Calculated properties

We ran PET-OMAD-S (machine-learned potential) on PdCuHf$_{2}$ in No. 25 (3 + 3 superlattice) and found that its G$_{Hill}$ is 58.54 GPa, its polycrystalline Young's modulus (Hill) is 153.2 GPa, its Poisson's ratio (Voigt–Reuss–Hill average) is 0.309, its longitudinal sound velocity v$_{l}$ (polycrystalline) is 4.064 km s⁻¹, its aggregate shear-wave velocity V$_{S}$ is 2.138 km s⁻¹ and its Debye temperature (elastic) is 276.4 K.
We ran HSE06 on W$_{4}$TiHfN$_{2}$ in No. 11 (2 + 2 superlattice) and found that its formation energy is -0.78 eV/atom.
When ordered GeS$_{0.25}$Se$_{0.75}$ in No. 6 is calculated with rev-vdW-DF2, the reciprocal of the direction-averaged inverse hole effective mass is 0.571 mₑ.
When Ta$_{2}$YLaO$_{8}$ in No. 13 (2 + 2 superlattice) is calculated with SevenNet-0 (machine-learned potential), the bulk modulus B$_{0}$ is 120 GPa.
We ran PET-OMat-S (machine-learned potential) on VTiN$_{2}$ in No. 166 (1 + 1 superlattice) and found that its formation energy is -1.40 eV/atom.
When Zr3Sn in P63/mmc is calculated with PBEsol, the calculated band-gap energy is 0.00 eV. As measured, Zr3Sn (A15, Pm-3n) has a band gap of 0 eV (a metal, no gap).
We ran EAM (force field) on Al$_{2}$Ni$_{2}$Ti in No. 160 and found that its volume per atom is 14.8 Å^3/atom.
We ran LDA on GaAlSSe$_{2}$ in No. 44 (1 + 1 superlattice) (remark: doubtful: it includes the strain energy of another functional's geometry) and found that its formation energy is -0.72 eV/atom.
We ran rVV10 on L12 Pt$_{3}$Fe in No. 221 (remark: not the ground state) and found that its volume per atom is 15.4 Å^3/atom. As measured, it has a volume of 14.42 Å³/atom (diffraction).
When Ni$_{4}$Fe in No. 87 is calculated with PBEsol, the electronic density of states near the Fermi level (within about 0.4 eV) is 1.166 states/eV per atom, the spin polarization near the Fermi level is -56.26 % and the largest on-site spin moment is 2.693 μB.
We ran r2SCAN on NiCoVSi$_{3}$ in No. 160 and found that its volume per atom is 13.0 Å^3/atom.
We ran PBEsol on AgRhCo in Pmm2 and found that its magnetization M is 0.81 Bohr magnetons per atom.
We ran MACE-MPA-0 (machine-learned potential) on In2SbAs in P4/mmm (1 + 1 superlattice) and found that its volume per atom is 26.1 Å^3/atom.
When LaLuO3 in P2/c (2 + 2 superlattice) is calculated with TPSS (remark: doubtful), the reciprocal of the direction-averaged inverse hole effective mass is 1.196 mₑ.
We ran r2SCAN on ordered Ta$_{0.5}$Nb$_{0.5}$Pd$_{3}$ in No. 11 (2 + 2 superlattice) and found that its calculated band-gap energy is 0.00 eV.
When Pt$_{2}$Ni$_{2}$Ti in No. 10 (1 + 1 superlattice) is calculated with r2SCAN, the calculated band-gap energy is 0.00 eV.